{"compound": "Ti3Tc2", "space_group": "I4/mmm, no. 139", "method": "DFT-PBEsol", "magnetization M [μB/atom]": 0.00}
{"compound": "NdMg7", "space_group": "Fm-3m", "method": "DFT-PBE", "remark": "4f moments left out", "magnetization M [μB/atom]": 0.24}
{"compound": "magnesium silicon nitride (MgSiN2)", "space_group": "R-3m, no. 166", "method": "DFT-HSE06", "magnetization M [μB/atom]": 0.00}
{"compound": "IrSBr", "space_group": "R-3, no. 148", "method": "r2SCAN+rVV10", "magnetization M [μB/atom]": 0.00}
{"compound": "LuMnCo4", "space_group": "P6/mmm, no. 191", "method": "DFT-r2SCAN", "magnetization M [μB/atom]": 1.60}
{"compound": "NbCoRhAl", "space_group": "F-43m", "method": "DFT-r2SCAN", "magnetization M [μB/atom]": 0.50}
{"compound": "SiCl2", "space_group": "Pnma", "method": "r2SCAN+rVV10", "magnetization M [μB/atom]": 0.00}
{"compound": "GdPd3", "space_group": "Pm-3m, no. 221", "method": "DFT-r2SCAN", "magnetization M [μB/atom]": 0.00, "experimental value": "saturation moment per atom = 1.75 μB (cubic AuCu3 type, 1.8 K, isothermal magnetisation)"}
{"compound": "CaB2C4", "space_group": "I4/mmm, no. 139", "method": "DFT-r2SCAN", "magnetization M [μB/atom]": 0.00}
{"compound": "Zr5Sn3S", "space_group": "P6_3/mcm, no. 193", "method": "DFT-r2SCAN", "magnetization M [μB/atom]": 0.00}
{"compound": "Ac3HfAs5", "space_group": "P63/mcm", "method": "DFT-r2SCAN", "magnetization M [μB/atom]": 0.00}
{"compound": "Na5Fe3O8", "space_group": "P-1, no. 2", "method": "r2SCAN+U", "magnetization M [μB/atom]": 0.00}